Formula & Symmetry & Case & Functional & Cell volume per atom [A^3/atom] & lab value \\
\hline
Tl6SiGeF14 & Cmmm, orthorhombic & -1.2% biaxial strain parallel to (100) & PET-OMat-S (machine-learned potential) & 17.9 & - \\
Zn2Cd4SeTe5 & Pmm2, orthorhombic & +2.4% biaxial strain parallel to (010) & PBEsol & 31.9 & - \\
MoSTe & F-43m & - & PBEsol & 21.7 & - \\
Ga3N2P & P3m1, trigonal & +2.4% biaxial strain parallel to (0001) & PET-OMAD-S (machine-learned potential) & 14.4 & - \\
Cs2AgYF6 & I4/mmm, tetragonal & - & PET-OMAD-S (machine-learned potential) & 19.2 & - \\
InGaP2 & P3m1, trigonal & -1.5% biaxial strain parallel to (10-10) & MACE-MPA-0 (machine-learned potential) & 23.4 & - \\
ZnSnO3 (zinc tin trioxide) & R32, rhombohedral & at 5 GPa & MACE-MPA-0 (machine-learned potential) & 11.5 & - \\
SbAlPAs & P3m1, trigonal & - & PBEsol & 26.7 & - \\
RuRh2CoAl4 & P4mm, tetragonal & -0.75% biaxial strain parallel to (001) & PBE & 13.0 & - \\
Ta2S5 & I4/mmm, tetragonal & - & PBE & 34.4 & - \\
L12 TiCo3 & - & - & PBEsol & 11.1 & volume 11.80 Å³/atom (diffraction) \\
otavite (cadmium(II) carbonate) & R-3c, rhombohedral & - & PET-MAD-S 1.6+D3(BJ) (machine-learned potential) & 11.4 & volume 11.39 Å³/atom (diffraction) \\
Sc2InAl2N5 & R-3m & +1% uniaxial strain along [0001] & MACE-MPA-0 (machine-learned potential) & 10.7 & - \\
NbW & Pm-3m, cubic & - & r²SCAN & 16.8 & - \\
Ti2CS2 & I4/mmm, tetragonal & - & optB88-vdW & 17.7 & - \\
chalcopyrite CGSe & - & - & PBEsol & 21.5 & volume 21.76 Å³/atom (293 K, diffraction) \\